Computed values

Crystal & Symmetry & Case & Theory & Magnetic moment [Bohr magnetons per atom] & experimental value \\
\hline
gamma-HMnO2 & P21/c & - & HSE06 & 0.00 & - \\
NaCrO2 & C2/m & at 4 GPa & revTPSS & 0.00 & - \\
Co3NiCu3Zn & P-6m2 & at 8 GPa & r2SCAN & 0.68 & - \\
MnS & Cmc21 & - & PBE & 0.00 & - \\
orthorhombic WVMo$_{2}$O$_{8}$ (tungsten vanadium molybdenum oxide) & Pmmm, #47 & - & PBE & 0.06 & - \\
Mn2Pd3Ni3 & P-4m2 & - & PBE & 1.25 & - \\
Heusler Co2MnSi & Fm-3m & - & AM05 & 1.25 & saturation moment per atom 1.25 μB (Heusler L2_1, low temperature magnetometry) \\
NiN6H12O4 & C2/m & +3.6% uniaxial strain along [010], other dimensions held & r2SCAN+rVV10 & 0.09 & - \\
hexagonal MoReTe$_{4}$ (molybdenum rhenium telluride) & P-6m2, #187 & - & rVV10 & 0.09 & - \\
cubic copper peroxide & Fd-3m, #227 & - & r2SCAN+D3(BJ) & 0.33 & - \\
CoPd & P-6m2 & -1.5% uniaxial strain along [0001] & PBE & 1.14 & unstrained CoPd (alloy, Fm-3m): saturation moment per atom 1.165 μB (magnetic induction) \\
tetragonal MnFe$_{2}$Pt$_{4}$Ni$_{5}$ intermetallic & P4mm, #99 & - & PBEsol & 1.17 & - \\
monoclinic MnFe$_{2}$ intermetallic & C2/m, #12 & uniaxial strain ε = +2.4% along [001] & PBE & 0.00 & - \\
rhombohedral Mn$_{2}$Pt$_{2}$SnSb (manganese platinum tin antimonide) & R3m, #160 & - & PBEsol & 1.22 & - \\
monoclinic Mn$_{2}$P$_{2}$S$_{3}$Se$_{3}$ & Cm, #8 & biaxially strained by -1% in the (001) plane & LDA & 0.00 & - \\
rhombohedral BaNi$_{2}$P$_{2}$O$_{8}$ & R-3, #148 & biaxially strained by +1.5% in the (10-10) plane & vdW-DF-cx & 0.00 & - \\